Relaxed structures from a DFT study of Be on Nb's site in Nb2O5 (C2/c)

They can include metastable forms and reference structures, such as a clean host or a free molecule. Learned potentials proposed many of the starting structures, and made any amorphous part.

A periodic cell (BeNb19O50, charge -1), relaxed in HSE06 with forces of up to 0.17 eV/Å left:
70
Lattice="6.3972 -7.3394 0.0298 -7.8231 -2.4465 5.3619 -4.9713 -7.3394 -5.4214" pbc="T T T"
Nb -0.668 -13.517 -4.065
Nb -3.548 -10.996 -4.15
O -5.42 -6.771 -3.847
O -1.766 -10.091 -3.46
Be -3.943 -6.242 -3.489
O -1.758 -15.007 -3.356
O 2.218 -12.043 -2.85
O -4.266 -9.485 -2.878
O -0.817 -12.423 -2.606
O -7.153 -10.027 -2.601
O -0.777 -7.589 -2.617
O -3.297 -11.82 -2.11
O -3.31 -6.964 -2.072
O 3.182 -9.467 -2.032
Nb -4.129 -13.282 -1.393
Nb 2.205 -11.034 -1.408
Nb -1.361 -10.916 -1.439
O 0.41 -10.301 -1.401
Nb -7.852 -8.508 -1.411
Nb -4.225 -8.506 -1.404
Nb -1.446 -6.059 -1.439
O -5.993 -12.899 -1.282
O -6.077 -7.915 -1.329
Nb 2.157 -6.058 -1.321
O 0.365 -5.463 -1.31
O -2.473 -9.407 -0.769
O -2.524 -14.317 -0.677
O -8.817 -11.908 -0.741
O -2.447 -4.535 -0.695
O 3.943 -6.981 -0.648
O -4.948 -10.063 -0.171
O -4.926 -5.122 -0.161
O 1.406 -2.694 -0.218
O 1.464 -7.576 -0.101
O -1.472 -11.891 0.025
O -7.856 -14.435 0.078
O -7.92 -9.501 0.08
O -1.498 -7.065 0.065
O -1.456 -2.148 0.094
O -3.996 -12.612 0.637
O -10.399 -10.281 0.575
O -10.82 -8.919 0.581
O -3.971 -7.641 0.657
O 2.377 -5.171 0.651
O -3.948 -2.744 0.677
O -6.747 -11.661 1.299
Nb -8.539 -11.032 1.261
Nb -4.95 -11.006 1.324
O -0.365 -9.2 1.313
Nb -2.163 -8.546 1.283
O -6.728 -6.727 1.28
Nb -8.554 -6.111 1.3
Nb -4.958 -6.105 1.339
O -0.383 -4.298 1.334
Nb -2.174 -3.672 1.324
Nb 1.442 -8.578 1.366
O -3.201 -10.071 1.951
O -3.126 -5.203 2.004
O -9.301 -7.508 2.15
O -5.668 -9.532 2.566
O 0.739 -7.079 2.649
O -5.627 -4.608 2.559
O -8.529 -5 2.721
O -2.166 -7.581 2.776
O -4.651 -7 3.352
O -4.673 -2.091 3.351
Nb -2.884 -10.96 3.998
O -1.113 -10.251 3.988
Nb -2.861 -6.08 4.036
Nb -5.741 -3.544 4.014

A periodic cell (BeNb19O50, charge -2, net moment 1 μB), relaxed in HSE06 with forces of up to 0.43 eV/Å left:
70
Lattice="6.3972 -7.3394 0.0298 -7.8231 -2.4465 5.3619 -4.9713 -7.3394 -5.4214" pbc="T T T"
Be 2.13 -12.874 -4.17
O 1.049 -13.965 -4.079
Nb -0.705 -13.532 -4.087
Nb -3.545 -11.09 -3.995
O -1.71 -15.061 -3.356
O -1.712 -10.107 -3.427
O 2.157 -11.918 -2.9
O -4.225 -9.51 -2.851
O -0.761 -12.5 -2.606
O -7.137 -10.073 -2.608
O -0.709 -7.64 -2.572
O -3.224 -11.864 -2.07
O 3.178 -9.461 -1.983
O -3.207 -7.047 -1.873
O -6.045 -12.756 -1.412
Nb -1.491 -11.044 -1.396
Nb 2.135 -11.006 -1.383
O 0.364 -10.374 -1.397
Nb -7.834 -8.533 -1.391
Nb -4.206 -8.517 -1.37
Nb -1.5 -6.108 -1.412
O -6.058 -7.92 -1.347
Nb 2.139 -6.071 -1.325
O 0.369 -5.492 -1.32
Nb -4.338 -13.608 -1.202
O -8.787 -11.926 -0.779
O -2.406 -14.357 -0.669
O -2.451 -9.464 -0.696
O 3.954 -7.008 -0.663
O -2.441 -4.561 -0.708
O -4.917 -5.177 -0.177
O -5.012 -14.876 -0.103
O -4.94 -10.052 -0.133
O 1.483 -7.615 -0.091
O 1.499 -2.644 -0.048
O -7.867 -14.393 0.074
O -1.402 -11.949 0.109
O -7.918 -9.55 0.101
O -1.424 -7.072 0.127
O -1.448 -2.164 0.128
O -10.243 -10.249 0.561
O -3.904 -12.554 0.669
O -3.945 -7.691 0.692
O 2.416 -5.216 0.669
O -3.945 -2.785 0.681
O -6.683 -11.727 1.304
Nb -8.478 -11.095 1.322
Nb -4.908 -11.024 1.346
O -0.34 -9.258 1.334
Nb -2.128 -8.587 1.292
O -6.716 -6.799 1.306
Nb -8.55 -6.176 1.335
Nb -4.955 -6.162 1.323
O -0.363 -4.325 1.308
Nb -2.187 -3.698 1.314
Nb 1.441 -8.59 1.397
O -3.148 -10.107 1.997
O -3.14 -5.237 1.972
O -9.343 -7.616 2.081
O -5.633 -4.673 2.543
O -5.654 -9.551 2.567
O 0.77 -7.134 2.625
O -2.14 -7.613 2.784
O -8.533 -5.1 2.787
O -4.658 -7.023 3.343
O -4.665 -2.153 3.387
Nb -2.861 -10.986 4.02
O -1.068 -10.332 4.021
Nb -2.857 -6.081 4
Nb -5.693 -3.666 4.037

A periodic cell (BeNb19O50, charge -3), relaxed in HSE06 with forces of up to 0.38 eV/Å left:
70
Lattice="6.3972 -7.3394 0.0298 -7.8231 -2.4465 5.3619 -4.9713 -7.3394 -5.4214" pbc="T T T"
Be 2.142 -12.868 -4.174
O 1.066 -13.97 -4.087
Nb -0.693 -13.535 -4.082
Nb -3.529 -11.087 -4.021
O -1.708 -15.052 -3.392
O -1.728 -10.147 -3.419
O 2.153 -11.924 -2.893
O -4.213 -9.529 -2.842
O -0.748 -12.515 -2.593
O -7.124 -10.059 -2.63
O -0.746 -7.624 -2.579
O -3.224 -11.901 -2.027
O 3.16 -9.46 -1.996
O -3.217 -7.045 -1.863
O -6.035 -12.753 -1.409
Nb -1.505 -11.05 -1.397
Nb 2.128 -11.007 -1.375
O 0.36 -10.381 -1.392
Nb -7.817 -8.534 -1.399
Nb -4.222 -8.523 -1.362
O -6.034 -7.883 -1.399
Nb -1.508 -6.123 -1.408
Nb 2.136 -6.072 -1.313
O 0.368 -5.495 -1.317
Nb -4.319 -13.597 -1.213
O -8.772 -11.942 -0.796
O -2.403 -14.356 -0.661
O -2.438 -9.463 -0.693
O 3.963 -7.012 -0.669
O -2.446 -4.559 -0.707
O -4.922 -5.161 -0.154
O -5.003 -14.868 -0.102
O -4.933 -10.032 -0.122
O 1.478 -7.623 -0.1
O 1.462 -2.761 -0.1
O -7.858 -14.397 0.08
O -1.403 -11.947 0.116
O -7.778 -9.518 0.071
O -1.427 -7.066 0.133
O -1.455 -2.174 0.105
O -10.186 -10.313 0.494
O -3.923 -12.551 0.685
O -3.948 -7.672 0.711
O 2.429 -5.246 0.68
O -3.953 -2.786 0.673
O -6.733 -11.688 1.26
Nb -8.632 -11.031 1.27
Nb -4.996 -11.045 1.347
O -0.35 -9.244 1.338
Nb -2.161 -8.593 1.3
O -6.726 -6.783 1.317
Nb -8.567 -6.17 1.328
O -0.368 -4.34 1.331
Nb -2.166 -3.709 1.306
Nb 1.438 -8.602 1.391
Nb -4.974 -6.117 1.368
O -3.146 -10.1 2.011
O -3.117 -5.24 1.976
O -9.356 -7.603 2.086
O -5.659 -9.552 2.576
O 0.773 -7.13 2.619
O -5.592 -4.667 2.597
O -2.131 -7.619 2.797
O -8.532 -5.093 2.782
O -4.65 -7.034 3.356
O -4.641 -2.13 3.366
Nb -2.858 -10.981 4.002
O -1.059 -10.334 4.05
Nb -2.836 -6.09 4.001
Nb -5.667 -3.61 4.121

A periodic cell (BeNb19O50, charge -2, net moment 1 μB), relaxed in HSE06 with forces of up to 0.39 eV/Å left:
70
Lattice="6.3972 -7.3394 0.0298 -7.8231 -2.4465 5.3619 -4.9713 -7.3394 -5.4214" pbc="T T T"
O 1.039 -13.986 -4.051
Nb -0.719 -13.53 -4.069
Be 2.148 -12.934 -4.052
Nb -3.52 -11.034 -4.074
O -1.728 -15.039 -3.382
O -1.738 -10.148 -3.417
O -4.21 -9.521 -2.858
O 2.152 -11.931 -2.849
O -0.78 -12.489 -2.584
O -7.132 -10.054 -2.616
O -0.755 -7.621 -2.589
O -3.263 -11.904 -2.026
O 3.172 -9.459 -1.993
O -3.227 -7.042 -1.87
Nb -1.403 -10.984 -1.39
O 0.391 -10.336 -1.351
Nb -7.807 -8.542 -1.413
Nb -4.22 -8.523 -1.368
O -6.044 -7.876 -1.394
Nb -1.498 -6.129 -1.412
Nb -4.189 -13.418 -1.342
O -5.999 -12.859 -1.345
Nb 2.182 -11.004 -1.341
Nb 2.13 -6.081 -1.315
O 0.363 -5.488 -1.33
O -8.762 -11.946 -0.803
O -2.493 -14.376 -0.663
O -2.436 -9.464 -0.714
O 3.96 -7.007 -0.657
O -2.437 -4.548 -0.695
O 1.442 -2.761 -0.16
O -4.932 -10.046 -0.135
O 1.477 -7.612 -0.1
O -4.917 -5.154 -0.145
O -4.966 -14.988 -0.038
O -7.855 -14.411 0.096
O -1.431 -11.958 0.078
O -7.791 -9.512 0.066
O -1.432 -7.066 0.124
O -1.45 -2.171 0.11
O -10.194 -10.328 0.476
O -3.942 -12.574 0.682
O -3.947 -7.676 0.709
O 2.423 -5.227 0.682
O -3.948 -2.782 0.675
O -6.741 -11.683 1.261
Nb -8.628 -11.024 1.255
Nb -4.998 -11.047 1.34
O -0.354 -9.24 1.326
Nb -2.182 -8.588 1.306
O -6.736 -6.779 1.299
Nb -8.581 -6.164 1.337
Nb -2.148 -3.721 1.318
Nb 1.43 -8.621 1.376
Nb -4.985 -6.115 1.372
O -0.357 -4.335 1.354
O -3.15 -10.106 2.004
O -3.093 -5.242 1.981
O -9.395 -7.603 2.07
O -5.659 -9.553 2.574
O 0.755 -7.1 2.611
O -5.583 -4.661 2.581
O -2.128 -7.635 2.809
O -8.531 -5.093 2.785
O -4.654 -2.112 3.341
O -4.641 -7.035 3.36
Nb -2.857 -10.971 4.013
O -1.058 -10.317 4.04
Nb -2.853 -6.114 4.014
Nb -5.666 -3.581 4.092

A periodic cell (BeNb19O50, charge +3), relaxed in DD-RSH-CAM with forces of up to 0.20 eV/Å left:
70
Lattice="6.3972 -7.3394 0.0298 -7.8231 -2.4465 5.3619 -4.9713 -7.3394 -5.4214" pbc="T T T"
Nb -0.582 -13.539 -4.115
Nb -3.45 -10.939 -4.129
O -5.386 -6.894 -3.895
Be -3.975 -7.562 -3.478
O -1.759 -10.039 -3.424
O -1.762 -14.963 -3.312
O -4.227 -9.142 -2.973
O -0.813 -12.4 -2.659
O -0.84 -7.567 -2.663
O -7.157 -9.996 -2.596
O -3.314 -11.692 -2.077
O 3.137 -9.527 -2.035
O -3.362 -7.053 -1.995
Nb -1.309 -10.921 -1.514
O 0.467 -10.354 -1.422
Nb -7.873 -8.448 -1.424
Nb -1.61 -6.183 -1.422
O 0.247 -5.5 -1.435
Nb -4.173 -13.095 -1.297
O -6.035 -12.862 -1.288
Nb 2.018 -6 -1.297
Nb -4.266 -8.653 -1.2
O -6.101 -7.975 -1.247
Nb 2.243 -10.769 -0.881
O -2.542 -14.251 -0.71
O -8.886 -11.89 -0.734
O -2.449 -9.46 -0.713
O -2.53 -4.559 -0.721
O 3.972 -7.018 -0.593
O -4.937 -5.141 -0.17
O 1.438 -2.603 -0.166
O -4.949 -10.128 -0.116
O -1.467 -11.889 0.017
O 1.447 -7.488 -0.03
O -7.859 -14.444 0.056
O -8.021 -9.516 0.056
O -1.52 -7.069 0.087
O -1.51 -2.241 0.08
O -10.57 -8.66 0.271
O -3.992 -12.559 0.629
O -3.976 -7.679 0.641
O 2.344 -5.106 0.598
O -10.618 -10.011 0.715
O -4.014 -2.673 0.706
Nb -8.466 -10.988 1.217
Nb -8.446 -5.952 1.192
Nb -2.153 -8.606 1.33
O -10.797 -7.827 1.285
O -6.734 -6.719 1.281
Nb -4.923 -6.136 1.318
O -6.756 -11.67 1.351
O -0.374 -9.154 1.374
Nb -2.04 -3.681 1.401
Nb -4.977 -10.987 1.484
O -0.295 -4.247 1.459
Nb 1.334 -8.287 1.556
O -9.6 -7.536 1.939
O -3.188 -10.105 2.034
O -3.152 -5.182 1.997
O -5.674 -4.591 2.46
O -5.666 -9.553 2.619
O 0.687 -6.958 2.697
O -8.564 -5.074 2.709
O -2.223 -7.565 2.772
O -4.714 -6.984 3.342
O -4.703 -2.091 3.333
Nb -5.674 -3.646 3.924
Nb -2.844 -10.941 4.044
O -1.09 -10.342 4.021
Nb -2.894 -6.11 4.007

A periodic cell (BeNb19O50, charge +2, net moment 1 μB), relaxed in DD-RSH-CAM with forces of up to 0.53 eV/Å left:
70
Lattice="6.3972 -7.3394 0.0298 -7.8231 -2.4465 5.3619 -4.9713 -7.3394 -5.4214" pbc="T T T"
Nb -0.712 -13.508 -4.116
Nb -3.544 -10.989 -4.142
O -5.452 -6.739 -3.827
O -1.757 -15.012 -3.361
O -1.715 -10.056 -3.431
O -4.238 -9.508 -2.87
Be -4.364 -6.153 -2.932
O -0.855 -12.402 -2.661
O 2.1 -11.985 -2.699
O -7.159 -10.053 -2.637
O -0.794 -7.65 -2.615
O -3.314 -11.819 -2.16
O 3.201 -9.471 -2.031
O -3.399 -6.976 -1.987
Nb -4.155 -13.271 -1.452
Nb -1.33 -10.869 -1.544
Nb -7.837 -8.544 -1.462
Nb -4.236 -8.626 -1.357
Nb -1.481 -6.158 -1.398
Nb 2.115 -6.074 -1.361
O 0.305 -5.515 -1.446
O -6.023 -12.938 -1.332
Nb 2.225 -10.941 -1.285
O 0.38 -10.276 -1.337
O -6.075 -7.983 -1.339
O -2.453 -9.451 -0.761
O -2.541 -14.358 -0.735
O -8.858 -11.876 -0.727
O -2.426 -4.582 -0.74
O 3.974 -7.017 -0.646
O -4.936 -10.115 -0.148
O 1.484 -7.568 -0.101
O -4.899 -5.153 -0.143
O 1.493 -2.504 -0.093
O -7.892 -14.434 0.039
O -1.482 -11.916 -0.003
O -7.914 -9.56 0.044
O -1.476 -7.096 0.074
O -1.453 -2.2 0.064
O -4.003 -12.644 0.574
O -3.943 -7.712 0.646
O 2.352 -5.143 0.595
O -10.321 -9.595 0.729
O -3.939 -2.761 0.657
O -10.428 -8.354 0.956
Nb -8.429 -5.973 1.091
O -6.73 -6.771 1.221
Nb -8.381 -11.052 1.254
Nb -4.864 -11.052 1.349
O -0.354 -9.191 1.324
Nb -2.143 -8.605 1.311
Nb -4.911 -6.197 1.284
O -0.36 -4.277 1.285
Nb -2.165 -3.698 1.306
O -6.695 -11.713 1.37
Nb 1.444 -8.55 1.37
O -9.48 -7.818 1.776
O -3.155 -10.147 1.953
O -3.155 -5.223 1.988
O -5.694 -4.647 2.438
O -5.626 -9.565 2.562
O 0.745 -7.096 2.619
O -8.6 -5.178 2.658
O -2.206 -7.613 2.768
O -4.688 -7.008 3.325
O -4.686 -2.143 3.345
O -1.077 -10.37 3.948
Nb -5.685 -3.688 3.876
Nb -2.859 -10.98 4.011
Nb -2.882 -6.103 4

A periodic cell (BeNb19O50, charge +1), relaxed in DD-RSH-CAM with forces of up to 0.35 eV/Å left:
70
Lattice="6.3972 -7.3394 0.0298 -7.8231 -2.4465 5.3619 -4.9713 -7.3394 -5.4214" pbc="T T T"
Nb -0.658 -13.51 -4.1
Nb -3.542 -10.99 -4.128
O -5.374 -6.702 -3.891
O -1.74 -14.997 -3.387
O -1.732 -10.066 -3.414
Be -4.073 -6.166 -3.217
O -4.242 -9.505 -2.847
O -0.831 -12.412 -2.65
O 2.167 -12.007 -2.733
O -7.155 -10.042 -2.643
O -0.765 -7.64 -2.575
O -3.301 -11.825 -2.143
O 3.169 -9.463 -2.039
O -3.344 -6.974 -1.992
Nb -1.352 -10.897 -1.501
Nb -4.155 -13.275 -1.441
Nb -4.247 -8.572 -1.362
Nb -7.834 -8.546 -1.45
O -6.062 -7.945 -1.368
Nb -1.491 -6.143 -1.391
O 0.308 -5.496 -1.443
O -6.024 -12.932 -1.33
Nb 2.211 -10.978 -1.321
O 0.377 -10.316 -1.341
Nb 2.112 -6.061 -1.346
O -2.56 -14.363 -0.729
O -8.852 -11.875 -0.728
O -2.444 -9.447 -0.746
O 3.974 -7.01 -0.654
O -2.435 -4.57 -0.73
O -4.921 -10.079 -0.14
O 1.476 -7.558 -0.107
O -4.91 -5.132 -0.125
O 1.48 -2.538 -0.099
O -7.895 -14.423 0.042
O -1.519 -11.955 0.006
O -7.839 -9.52 0.037
O -1.466 -2.194 0.049
O -1.48 -7.081 0.083
O -4.029 -12.644 0.585
O 2.353 -5.139 0.6
O -10.277 -9.917 0.696
O -3.954 -7.675 0.661
O -3.939 -2.742 0.654
O -10.52 -8.539 1.012
Nb -8.496 -6.046 1.113
O -6.751 -6.738 1.237
O -6.745 -11.642 1.325
Nb -8.503 -10.999 1.269
Nb -4.939 -11.045 1.338
O -0.352 -9.17 1.326
Nb -2.156 -8.605 1.316
Nb -4.929 -6.16 1.313
O -0.367 -4.269 1.294
Nb -2.169 -3.686 1.301
Nb 1.454 -8.547 1.365
O -9.519 -7.898 1.764
O -3.158 -10.138 1.959
O -3.152 -5.212 1.99
O -5.657 -4.619 2.519
O -5.619 -9.544 2.569
O 0.745 -7.082 2.617
O -8.642 -5.21 2.66
O -2.208 -7.604 2.772
O -4.686 -6.996 3.334
O -4.668 -2.106 3.334
Nb -2.884 -10.971 3.99
O -1.095 -10.364 3.951
Nb -2.891 -6.083 4.007
Nb -5.686 -3.618 3.951

A periodic cell (BeNb19O50, net moment 1 μB), relaxed in DD-RSH-CAM with forces of up to 0.13 eV/Å left:
70
Lattice="6.3972 -7.3394 0.0298 -7.8231 -2.4465 5.3619 -4.9713 -7.3394 -5.4214" pbc="T T T"
Nb -0.695 -13.501 -4.079
Nb -3.535 -10.976 -4.136
O -5.446 -6.738 -3.824
O -1.747 -10.059 -3.459
O -1.763 -14.996 -3.337
Be -4.067 -6.198 -3.256
O -4.246 -9.492 -2.865
O 2.192 -12.016 -2.769
O -0.82 -7.573 -2.661
O -0.84 -12.401 -2.642
O -7.175 -10.026 -2.621
O -3.302 -11.818 -2.128
O 3.201 -9.459 -2.021
O -3.361 -6.973 -2.019
Nb -1.438 -6.057 -1.45
Nb -4.123 -13.278 -1.407
Nb -1.356 -10.923 -1.444
O 0.404 -10.309 -1.364
Nb -4.222 -8.553 -1.377
Nb -7.854 -8.529 -1.427
O -5.996 -12.943 -1.279
Nb 2.212 -10.986 -1.349
O -6.089 -7.973 -1.312
Nb 2.169 -6.061 -1.323
O 0.365 -5.502 -1.319
O -2.562 -14.356 -0.674
O -8.834 -11.893 -0.732
O -2.476 -9.428 -0.749
O -2.424 -4.54 -0.692
O 3.959 -6.984 -0.639
O 1.459 -2.631 -0.182
O -4.944 -10.083 -0.146
O 1.496 -7.566 -0.082
O -4.894 -5.127 -0.149
O -1.487 -11.924 -0.01
O -1.502 -7.079 0.037
O -7.881 -14.432 0.051
O -7.972 -9.539 0.059
O -1.452 -2.148 0.085
O -3.985 -12.599 0.629
O -10.514 -10.128 0.591
O -3.967 -7.669 0.646
O 2.367 -5.149 0.643
O -10.954 -8.922 0.689
O -3.94 -2.737 0.664
Nb -8.454 -11.056 1.261
O -0.357 -9.168 1.316
Nb -2.142 -8.535 1.266
O -6.727 -6.715 1.259
Nb -8.554 -6.112 1.296
Nb -4.948 -6.148 1.302
O -0.37 -4.248 1.323
Nb -2.177 -3.677 1.316
O -6.723 -11.655 1.37
Nb -4.881 -11 1.353
Nb 1.452 -8.559 1.375
O -3.184 -10.069 1.952
O -3.13 -5.195 2.005
O -9.316 -7.525 2.112
O -5.646 -4.62 2.477
O -5.644 -9.535 2.584
O 0.75 -7.078 2.65
O -8.537 -5.006 2.702
O -2.187 -7.569 2.753
O -4.662 -6.995 3.336
O -4.69 -2.12 3.344
Nb -5.703 -3.635 3.93
Nb -2.856 -10.962 4.008
O -1.072 -10.306 3.99
Nb -2.861 -6.092 4.014

A periodic cell (BeNb19O50, charge -1), relaxed in DD-RSH-CAM with forces of up to 0.20 eV/Å left:
70
Lattice="6.3972 -7.3394 0.0298 -7.8231 -2.4465 5.3619 -4.9713 -7.3394 -5.4214" pbc="T T T"
Nb -0.682 -13.512 -4.073
Nb -3.545 -10.986 -4.145
O -5.441 -6.757 -3.841
O -1.762 -10.08 -3.458
Be -3.955 -6.263 -3.463
O -1.763 -15 -3.348
O -4.252 -9.492 -2.862
O 2.227 -12.064 -2.82
O -0.836 -12.413 -2.63
O -7.17 -10.018 -2.622
O -0.811 -7.574 -2.646
O -3.301 -11.823 -2.118
O -3.325 -6.984 -2.055
O 3.182 -9.481 -2.041
Nb -1.355 -10.915 -1.455
Nb -4.118 -13.281 -1.396
Nb 2.218 -11.046 -1.401
O 0.417 -10.334 -1.405
Nb -7.855 -8.514 -1.42
Nb -4.223 -8.524 -1.391
Nb -1.45 -6.067 -1.447
O -5.99 -12.943 -1.273
O -6.081 -7.951 -1.331
Nb 2.159 -6.064 -1.315
O 0.362 -5.511 -1.308
O -2.47 -9.416 -0.76
O -2.527 -14.322 -0.672
O -8.805 -11.922 -0.735
O -2.443 -4.547 -0.691
O 3.944 -6.992 -0.642
O 1.423 -2.685 -0.204
O -4.935 -10.059 -0.148
O 1.485 -7.572 -0.081
O -4.905 -5.109 -0.135
O -1.478 -11.891 -0.003
O -1.51 -7.072 0.046
O -7.872 -14.448 0.06
O -7.93 -9.508 0.056
O -1.474 -2.157 0.066
O -3.99 -12.594 0.629
O -10.383 -10.282 0.563
O -10.819 -8.934 0.623
O 2.362 -5.16 0.643
O -3.972 -7.634 0.656
O -3.95 -2.732 0.671
Nb -8.544 -11.023 1.246
O -6.745 -11.62 1.305
Nb -4.946 -11.001 1.335
O -0.367 -9.163 1.314
Nb -2.168 -8.537 1.275
O -6.721 -6.683 1.274
Nb -8.553 -6.093 1.29
Nb -4.949 -6.099 1.345
O -0.386 -4.253 1.329
Nb -2.185 -3.667 1.318
Nb 1.443 -8.572 1.377
O -3.201 -10.053 1.958
O -3.122 -5.193 2.01
O -9.271 -7.478 2.163
O -5.651 -9.54 2.59
O -5.613 -4.615 2.575
O 0.757 -7.079 2.659
O -8.536 -4.969 2.688
O -2.179 -7.571 2.756
O -4.652 -7.009 3.348
O -4.681 -2.099 3.349
Nb -2.889 -10.966 3.987
O -1.111 -10.286 3.996
Nb -2.862 -6.09 4.029
Nb -5.739 -3.552 4.016

A periodic cell (BeNb19O50, charge -2, net moment 1 μB), relaxed in DD-RSH-CAM with forces of up to 0.31 eV/Å left:
70
Lattice="6.3972 -7.3394 0.0298 -7.8231 -2.4465 5.3619 -4.9713 -7.3394 -5.4214" pbc="T T T"
Be 2.093 -12.849 -4.159
O 1.019 -13.948 -4.082
Nb -0.726 -13.522 -4.092
Nb -3.546 -11.075 -3.993
O -1.704 -10.095 -3.43
O -1.716 -15.051 -3.343
O 2.156 -11.926 -2.881
O -4.206 -9.51 -2.838
O -0.774 -12.489 -2.626
O -7.15 -10.064 -2.633
O -0.731 -7.629 -2.601
O -3.217 -11.858 -2.083
O 3.185 -9.475 -1.994
O -3.208 -7.06 -1.859
O -6.049 -12.792 -1.418
Nb -1.495 -11.051 -1.409
Nb 2.135 -11.011 -1.376
O 0.368 -10.4 -1.395
Nb -7.838 -8.541 -1.391
Nb -4.206 -8.53 -1.358
Nb -1.515 -6.119 -1.421
O -6.061 -7.96 -1.344
Nb 2.139 -6.081 -1.317
O 0.372 -5.541 -1.315
Nb -4.346 -13.619 -1.182
O -8.782 -11.943 -0.778
O -2.409 -14.378 -0.656
O -2.451 -9.472 -0.69
O 3.953 -7.022 -0.657
O -2.44 -4.577 -0.706
O -4.901 -5.165 -0.161
O -5.023 -14.865 -0.082
O -4.921 -10.045 -0.115
O 1.502 -7.605 -0.056
O 1.512 -2.642 -0.039
O -7.878 -14.402 0.054
O -1.416 -11.961 0.079
O -7.919 -9.57 0.079
O -1.428 -7.08 0.113
O -1.46 -2.177 0.101
O -10.234 -10.253 0.547
O -3.903 -12.545 0.658
O -3.95 -7.678 0.688
O 2.418 -5.205 0.666
O -3.942 -2.775 0.676
O -6.671 -11.694 1.314
Nb -8.467 -11.093 1.315
O -0.34 -9.224 1.342
Nb -2.125 -8.573 1.281
O -6.711 -6.759 1.301
Nb -8.545 -6.164 1.328
Nb -4.947 -6.151 1.326
O -0.359 -4.285 1.311
Nb -2.189 -3.69 1.306
Nb -4.893 -11.013 1.358
Nb 1.449 -8.584 1.412
O -3.15 -10.09 2
O -3.138 -5.227 1.974
O -9.319 -7.587 2.102
O -5.644 -9.562 2.589
O -5.618 -4.678 2.556
O 0.783 -7.147 2.659
O -2.156 -7.605 2.764
O -8.535 -5.071 2.752
O -4.664 -7.036 3.335
O -4.665 -2.168 3.386
Nb -2.862 -10.991 4.012
O -1.066 -10.365 4.027
Nb -2.865 -6.092 3.991
Nb -5.69 -3.68 4.036

A periodic cell (BeNb19O50, charge -3), relaxed in DD-RSH-CAM with forces of up to 0.26 eV/Å left:
70
Lattice="6.3972 -7.3394 0.0298 -7.8231 -2.4465 5.3619 -4.9713 -7.3394 -5.4214" pbc="T T T"
Be 2.1 -12.834 -4.165
O 1.035 -13.947 -4.089
Nb -0.714 -13.526 -4.09
Nb -3.533 -11.076 -4.015
O -1.714 -15.042 -3.38
O -1.723 -10.137 -3.42
O 2.151 -11.924 -2.877
O -4.197 -9.535 -2.824
O -7.137 -10.05 -2.655
O -0.764 -12.504 -2.614
O -0.775 -7.611 -2.614
O -3.218 -11.9 -2.034
O 3.165 -9.471 -2.007
O -3.22 -7.06 -1.845
O -6.035 -12.786 -1.413
Nb -1.51 -11.059 -1.408
Nb 2.127 -11.011 -1.367
O 0.363 -10.407 -1.393
Nb -7.821 -8.54 -1.403
O -6.035 -7.922 -1.391
Nb -1.525 -6.134 -1.417
Nb -4.221 -8.537 -1.347
Nb 2.136 -6.083 -1.306
O 0.371 -5.545 -1.317
Nb -4.323 -13.608 -1.192
O -8.763 -11.96 -0.8
O -2.436 -9.473 -0.687
O 3.962 -7.026 -0.665
O -2.448 -4.574 -0.705
O -2.404 -14.373 -0.648
O -5.011 -14.855 -0.081
O -4.915 -10.024 -0.099
O 1.496 -7.613 -0.07
O -4.907 -5.15 -0.135
O 1.474 -2.76 -0.087
O -7.781 -9.537 0.046
O -7.871 -14.406 0.06
O -1.412 -11.955 0.092
O -1.427 -7.072 0.117
O -1.469 -2.187 0.078
O -10.17 -10.327 0.473
O -3.917 -12.539 0.675
O -3.946 -7.66 0.708
O 2.428 -5.234 0.675
O -3.952 -2.774 0.667
O -6.723 -11.662 1.263
Nb -8.628 -11.035 1.259
O -0.348 -9.211 1.341
Nb -2.162 -8.584 1.291
O -6.719 -6.746 1.314
Nb -8.561 -6.156 1.324
O -0.368 -4.301 1.331
Nb -2.172 -3.701 1.297
Nb -4.988 -11.038 1.36
Nb 1.443 -8.594 1.404
Nb -4.966 -6.108 1.374
O -3.141 -10.082 2.017
O -3.112 -5.231 1.978
O -9.33 -7.57 2.108
O -5.649 -9.567 2.595
O -5.575 -4.676 2.611
O 0.787 -7.142 2.653
O -2.142 -7.609 2.776
O -8.534 -5.062 2.753
O -4.654 -7.051 3.348
O -4.641 -2.144 3.36
Nb -2.855 -10.984 3.995
Nb -2.841 -6.101 3.993
O -1.054 -10.366 4.058
Nb -5.662 -3.62 4.12
